crystal, symmetry, functional, calculated band gap with spin-orbit coupling [eV], measured
La₂PtZn₃Ga₄ intermetallic, "P4̄m2, no. 115", r2SCAN, 0.00, -
Sb₂Se, "Cmm2, no. 35", HSE06, 0.00, -
platinum gallium germanide (Pt₄GaGe), "P4/mmm, no. 123", r2SCAN, 0.00, -
yttrium tin selenide (Y₂SnSe), "I4₁/amd, no. 141", HSE06, 0.00, -
Cd₂SnGeAs₄, "I4̄2m, no. 121", HSE06, 0.00, -
Au₄Al intermetallic, "P2₁3, no. 198", r2SCAN, 0.00, "band gap = 0 eV (a metal, no gap)"
barium iridium phosphide (BaIrP), "Cmce, no. 64", HSE06, 0.00, -
Ba₃PtZn₃ intermetallic, "C2/m, no. 12", r2SCAN, 0.00, -
Hf₂Zr₆Co₃Au intermetallic, "C222, no. 21", r2SCAN, 0.00, -
strontium cobalt gold nitride (Sr₂CoAuN), "P4/mmm, no. 123", r2SCAN, 0.00, -
FePt₂Sn₄ intermetallic, "R3̄m, no. 166", r2SCAN, 0.00, -
CuGaTeSe, R3m, HSE06, 0.00, "CuGaTeSe (I-42d): band gap = 1.4 eV (film, optical transmittance and reflectance)"